First-principles data

revPBE gives Au3Ga in Pm-3m a density of states within about 0.2 eV of the Fermi level of 0.363 states/eV per atom and a mean Fermi velocity of 9.289 10⁵ m/s. rev-vdW-DF2 gives N4Nb2TaV in P3m1 a density of states within about 0.2 eV of the Fermi level of 0.138 states/eV per atom. PBEsol gives ordered TaSi1.5Ge0.5 in Amm2 a density of states within about 0.2 eV of the Fermi level of 0.280 states/eV per atom. PBE gives CNbSnTi in P3m1 (0.5 GPa) (remark: doubtful) a density of states within about 0.2 eV of the Fermi level of 0.719 states/eV per atom. PBEsol gives CoNiCu in Cm (-3% uniaxial strain along [010]) a density of states within about 0.2 eV of the Fermi level of 1.079 states/eV per atom, a spin polarisation near the Fermi level of -68.88 %, a largest spin moment on one atom of 1.634 μB, an energy relative to the unstrained cell of 8.095 meV/atom and a uniaxial stress, positive in tension of -8.666 GPa. RPBE predicts that Al3Ga3Ni2Pt2 in Pm (+1.5% equibiaxial strain in (001)) has a density of states within about 0.2 eV of the Fermi level of 0.234 states/eV per atom, an energy relative to the unstrained cell of 5.149 meV/atom and a mean in-plane stress, positive in tension of 3.379 GPa. PBE gives AuPdSn8 in C222 a density of states within about 0.2 eV of the Fermi level of 0.374 states/eV per atom. PBEsol gives CoNiSi2 in P21 (-1.2% uniaxial strain along [100]) a density of states within about 0.2 eV of the Fermi level of 0.399 states/eV per atom, an energy relative to the unstrained cell of 1.244 meV/atom and a uniaxial stress, positive in tension of -3.063 GPa. PBEsol gives GePb3C3Sn in Pmm2 (-1.5% uniaxial strain along [100]) a density of states within about 0.2 eV of the Fermi level of 0.202 states/eV per atom. PBEsol gives InSn in Cmme (0.5 GPa) a density of states within about 0.2 eV of the Fermi level of 0.470 states/eV per atom and a mean Fermi velocity of 10.24 10⁵ m/s. BLYP predicts that FePt in Pm-3m (remark: not the ground state) has a density of states within about 0.2 eV of the Fermi level of 1.440 states/eV per atom, a mean Fermi velocity of 3.082 10⁵ m/s, a spin polarisation near the Fermi level of -78.99 % and a largest spin moment on one atom of 3.110 μB. When FePt (P4/mmm) is measured, the ordered moment is 2.8 μB (for Fe). PBEsol gives Bi3GaIn2 in Imm2 (remark: doubtful) a density of states within about 0.2 eV of the Fermi level of 0.109 states/eV per atom. r2SCAN gives CoCuMnNi5 in Pmmm a density of states within about 0.2 eV of the Fermi level of 0.672 states/eV per atom, a spin polarisation near the Fermi level of -54.34 % and a largest spin moment on one atom of 3.470 μB. PBEsol gives BiLa2O6Ti in P4/mmm (remark: doubtful) a density of states within about 0.2 eV of the Fermi level of 0.517 states/eV per atom. PBE predicts that Al2As3Ga3N2 in R3m (-0.75% [0001] uniaxial strain) has a density of states within about 0.2 eV of the Fermi level of 0.085 states/eV per atom, an energy relative to the unstrained cell of 0.548 meV/atom and a uniaxial stress, positive in tension of -1.232 GPa. PBEsol predicts that Al2Cu in Immm has a density of states within about 0.2 eV of the Fermi level of 0.347 states/eV per atom and a mean Fermi velocity of 10.80 10⁵ m/s. r2SCAN predicts that CSi3 in R3m (-3% [0001] uniaxial strain) has a density of states within about 0.2 eV of the Fermi level of 0.131 states/eV per atom and a uniaxial stress, positive in tension of -9.048 GPa. PBE+D3(BJ) predicts that MoS4V in P-6m2 (+1% [1-100] uniaxial strain) has a density of states within about 0.2 eV of the Fermi level of 0.308 states/eV per atom, a spin polarisation near the Fermi level of -39.27 %, a largest spin moment on one atom of 0.704 μB, an energy relative to the unstrained cell of 0.964 meV/atom and a uniaxial stress, positive in tension of 1.929 GPa. PBE predicts that Ag2Na in Fd-3m has a density of states within about 0.2 eV of the Fermi level of 0.270 states/eV per atom. r2SCAN gives antiperovskite InLu3N in Pm-3m a density of states within about 0.2 eV of the Fermi level of 0.382 states/eV per atom. PBEsol predicts that Ir2PtNiAl4 in Pm has a density of states within about 0.2 eV of the Fermi level of 0.453 states/eV per atom. SCAN predicts that Cu3Ni in Cmmm (6 GPa) has a density of states within about 0.2 eV of the Fermi level of 0.471 states/eV per atom and a mean Fermi velocity of 5.880 10⁵ m/s. LDA predicts that Al3Co in Pm-3m has a density of states within about 0.2 eV of the Fermi level of 0.377 states/eV per atom. RPBE predicts that CoIrMo6 in Pm-3 has a density of states within about 0.2 eV of the Fermi level of 1.220 states/eV per atom, a spin polarisation near the Fermi level of -11.07 % and a largest spin moment on one atom of 1.239 μB.